Crystal & Symmetry & System & experimental value & Theory & Calculated direct gap E$_g$,dir [eV] \\
\hline
KLa$_2$TaO$_6$ & P2$_1$/c, #14 & - & - & HSE06@PBE & 5.953 \\
NaLiBa$_2$As$_2$ & P$\bar{6}$2m, #189 & - & - & PBEsol & 0.629 \\
GeSiN$_2$O & Cc, #9 & under biaxial strain of +0.5% in the (100) plane & - & PBE & 3.596 \\
Mg$_3$HgSTe$_3$ & P3m1, #156 & - & - & HSE03 & 1.185 \\
Pb$_5$Se$_2$Te$_3$ & C2/m, #12 & (001)-plane biaxial strain: +1%, cell clamped out of plane & - & PBEsol & 0.429 \\
AgScPBr & R3m, #160 & - & - & HSE06 & 2.648 \\
tetragonal PbTiO$_3$ & - & +1.5% axial strain along [110] at fixed cross-section & - & GW (G0W0@LDA) & 4.445 \\
In$_4$Al$_3$P$_3$As$_4$ & R3m, #160 & under biaxial strain of -0.5% in the (0001) plane & - & r2SCAN & 0.985 \\
GeBiSbTe₄ & - & 2D slab, +2% biaxial strain in its plane & - & GLLB-SC & 0.700 \\
rhombohedral LaAlO$_3$ & - & - & band gap = 5.6 eV (single crystal, optical measurement) & HSE06@PBE & 5.879 \\
β-GaN & - & under biaxial strain of +2.4% in the (001) plane & unstrained GaN (cubic, F-43m): band gap = 3.23 eV (300 K) & GW (G0W0@PBE) & 2.597 \\
LaScAl2O6 & Imm2 & +1.5% uniaxial strain along [001], other dimensions held & - & PBE & 3.646 \\